Within PET-MAD-S 1.6 (machine-learned potential), Hf4GaGe (space group P4/nbm) (1 + 1 superlattice) is found to have a modulus of rigidity (Hill average) of 74.94 GPa, an aggregate Young's modulus Y (VRH) of 183.4 GPa, a Poisson's ratio from the Hill-averaged bulk and shear moduli of 0.224, a v_L (polycrystal) of 4.141 km/s, an aggregate shear-wave velocity V_S of 2.470 km/s and an elastic-constant Debye temperature T_D of 303.5 K. Within DFT-LDA, Ba2Ca2SeSTe2 (space group Pm) (1 + 1 superlattice) (remark: doubtful: it includes the strain energy of another functional's geometry) is found to have a heat of formation of -2.02 eV atom⁻¹. Within DFT (r2SCAN), Ca2Pt2Cd (space group Immm, No. 71) is found to have a volume of 22.3 A^3/atom. Within DFT (PBEsol), CoNiPt2 (space group Pmmm) (1 + 1 superlattice) is found to have a mean density of states in a window of roughly ±0.4 eV centred on E_F of 1.293 states/eV per atom, a spin polarisation near the Fermi level of -38.48 %, a modulus of rigidity (Hill average) of 119.1 GPa, an aggregate Young's modulus Y (VRH) of 308.8 GPa, a highest spin magnetic moment among all atomic sites of 1.891 μB and a Poisson's ratio from the Hill-averaged bulk and shear moduli of 0.297. HfZrAl (space group C2/m) (2 + 2 superlattice) was studied in DFT (r2SCAN), where its theoretical density equals 8.095 g/cm3, its mean nearest-neighbor separation equals 2.965 angstrom, its cell length a equals 15.31 angstrom, its lattice parameter b equals 3.208 angstrom, its lattice parameter c equals 9.913 angstrom and its β (conventional cell) equals 90.02 deg. Within SevenNet-l3i5 (machine-learned potential), Nb2NiRu (space group P4/mmm, No. 123) (1 + 1 superlattice) is found to have a heat of formation of -0.12 eV atom⁻¹. Th2CuAgAsPO2 (space group Pm, No. 6) (2 + 2 superlattice) was studied in DFT (PBEsol), where its volume equals 16.5 A^3/atom. Zr4RhFe (space group I422, No. 97) was studied in DFT (r2SCAN), where its heat of formation equals -0.28 eV atom⁻¹. Y2H2ClI3 (space group P3m1, No. 156) was studied in rVV10, where its volume equals 25.0 A^3/atom. Within MACE-MPA-0 (machine-learned potential), Pt2Ag (space group P-3m1, No. 164) is found to have a volume of 16.2 A^3/atom. Co2NiAl (space group Fm-3m) was studied in DFT (PBEsol), where its net magnetization equals 0.59 Bohr magnetons per atom. Rb2Al2AsP (space group P2/c) (2 + 2 superlattice) was studied in hybrid DFT (HSE06), where its average distance between P and its 3 nearest neighbours equals 2.449 angstrom and its average distance between As and its 3 nearest neighbours equals 2.550 angstrom. Within hybrid DFT (HSE06), MnRhCoGa (space group F-43m, No. 216) is found to have a mean density of states in a window of roughly ±0.4 eV centred on E_F of 0.379 states/eV per atom, a spin polarisation near the Fermi level of -39.32 % and a highest spin magnetic moment among all atomic sites of 3.874 μB. Within HISS, Mn2FeIr2CoAl2 (space group P-4m2, No. 115) is found to have a volume of 13.8 A^3/atom. LuScH2Br4 (space group P-6m2, No. 187) (1 + 1 superlattice) was studied in MS0, where its calculated band gap equals 3.22 eV. Within DFT (PBEsol), Sc3B (space group R-3m, No. 166) is found to have a volume of 19.7 A^3/atom. 2H delafossite copper gallium oxide was studied in hybrid DFT (HSE06), where its theoretical density equals 6.247 g/cm3, its mean nearest-neighbor separation equals 1.888 angstrom, its cell length a equals 2.980 angstrom, its lattice parameter c equals 11.42 angstrom and its average distance between Ga and its 6 nearest neighbours equals 1.991 angstrom. In experiments on CuGaO2 (R-3m), the density is 6.034 g/cm³ (X-ray). Within DFT (r2SCAN), Zr2TaVN2 (space group P4mm) is found to have a volume of 13.6 A^3/atom. SrInSnH (space group P3m1, No. 156) was studied in TASK (remark: doubtful), where its m_e* equals 0.22 m0. Within hybrid DFT (HSE06), CsCl-type RhIn (space group Pm-3m) is found to have a mean density of states in a window of roughly ±0.4 eV centred on E_F of 0.393 states/eV per atom. Within PET-OMat-S (machine-learned potential), ScInTeSe (space group Pm, No. 6) (2 + 2 superlattice) is found to have a heat of formation of -0.99 eV atom⁻¹. Within DFT (r2SCAN), Ti6SnGeN2 (space group C2/m) (2 + 2 superlattice) is found to have a theoretical density of 5.948 g/cm3, a mean nearest-neighbor separation of 2.210 angstrom, a cell length a of 10.87 angstrom, a lattice parameter b of 3.153 angstrom, a lattice parameter c of 16.50 angstrom and a β (conventional cell) of 90.19 deg. Within HSE06+D3, Lu2H2ClI3 (space group P3m1, No. 156) is found to have a theoretical density of 6.543 g/cm3, a mean nearest-neighbor separation of 2.603 angstrom, a cell length a of 3.853 angstrom, a lattice parameter c of 15.16 angstrom and an average distance between Lu and its 3 nearest neighbours of 2.225 angstrom. Within DFT (r2SCAN), ordered PbSe0.5S0.5 (space group P-3m1, No. 164) (3 + 3 superlattice) (remark: doubtful) is found to have a m_e* of 0.16 m0. Within MS-B86bl, MoPtPd (space group Imm2, No. 44) is found to have a mean density of states in a window of roughly ±0.4 eV centred on E_F of 0.610 states/eV per atom. Within DFT (r2SCAN), CuNiO2 (space group Pmmm, No. 47) (1 + 1 superlattice) is found to have a calculated band gap of 0.00 eV. Measurements on CuNiO2 (phase not stated) find a band gap of 2.4 eV (sol-gel film on p-Si). dizirconium silicide (space group P4/nmm, No. 129) was studied in PET-MAD-S 1.6 (machine-learned potential), where its volume equals 19.8 A^3/atom. Measurements on Zr2Si (I4/mcm) find a volume of 19.39 Å³/atom (diffraction). Sr2La2CoRh (space group Amm2, No. 38) (1 + 1 superlattice) was studied in hybrid DFT (HSE06), where its mean density of states in a window of roughly ±0.4 eV centred on E_F equals 0.688 states/eV per atom. Within rev-vdW-DF2, NbVTe4 (space group P-3m1, No. 164) (1 + 1 superlattice) is found to have a volume of 25.6 A^3/atom. HfBi2 (space group P4/nmm, No. 129) was studied in vdW-DF-cx (remark: doubtful: it includes the strain energy of another functional's geometry), where its heat of formation equals -0.09 eV atom⁻¹. Within DFT (r2SCAN), palladium silicide (space group Fm-3m, No. 225) is found to have a theoretical density of 8.682 g/cm3, a mean nearest-neighbor separation of 2.464 angstrom, a cell length a of 5.691 angstrom and an average distance between Pd and its 10 nearest neighbours of 2.693 angstrom. Measurements on Pd2Si (Fe2P type, P-62m) find a density of 9.589 g/cm³ (X-ray density). Within DFT (PBEsol), VCrPt2 (space group P4/mmm) (3 + 3 superlattice) is found to have a net magnetization of 0.20 Bohr magnetons per atom.